Crystal; Symmetry; Theory; Bulk modulus B [GPa]; experiment
CdI₂O₆; P2₁; r2SCAN meta-GGA; 28; -
O₆Tm₂U; Immm; r2SCAN meta-GGA; 210; -
BaHISe; P2₁2₁2₁; r²SCAN+rVV10; 28; -
F₂OYb₂; P3̄m1; r2SCAN meta-GGA; 96; -
Ce2ON2; P-3m1; r2SCAN meta-GGA; 147; -
Cu₂HfP₂; P3̄m1; r2SCAN meta-GGA; 141; -
C₅ErTa₄; R3̄m; r2SCAN meta-GGA; 291; -
NaLiTe; P4/nmm; r²SCAN+rVV10; 26; -
tetragonal scheelite BiVO4; I41/a; r2SCAN meta-GGA; 138; BiVO4 (C2/c): bulk modulus 150 GPa
PbPa2ZrO8; I-4; r2SCAN meta-GGA; 139; -
Ag₅Yb; P6/mmm; r2SCAN meta-GGA; 80; -
LiCuO; I4/mmm; r2SCAN meta-GGA; 80; -
C₂CdO₆Zn; P1̄; r2SCAN meta-GGA; 118; -
Al₃MgRh₄; Im3̄m; DFT (PBEsol); 194; -
dolomite-type B₂BaO₆Ti; -; r2SCAN meta-GGA; 106; -
CN₂Pa₂; P3̄m1; r2SCAN meta-GGA; 211; -
B₄Ni₄Y; P4₂/nmc; r2SCAN meta-GGA; 220; -
pyrite-type RuTe₂; -; r2SCAN meta-GGA; 120; -
O₄TiZr; Pca2₁; r2SCAN meta-GGA; 189; O4TiZr (columbite-type (alpha-PbO2), disordered cations, Pbcn): bulk modulus 144 GPa (ceramic, 300 K, high-pressure x-ray diffraction)
BaH₂I₂Se; Pnma; r2SCAN meta-GGA; 13; -
GeO₄Si; Cmcm; r2SCAN meta-GGA; 141; -
KORb; R3̄m; r²SCAN+rVV10; 31; -
Cu₄La₃O₂P₄; I4/mmm; r2SCAN meta-GGA; 96; -
LiUNbO6; P21/c; r2SCAN meta-GGA; 105; -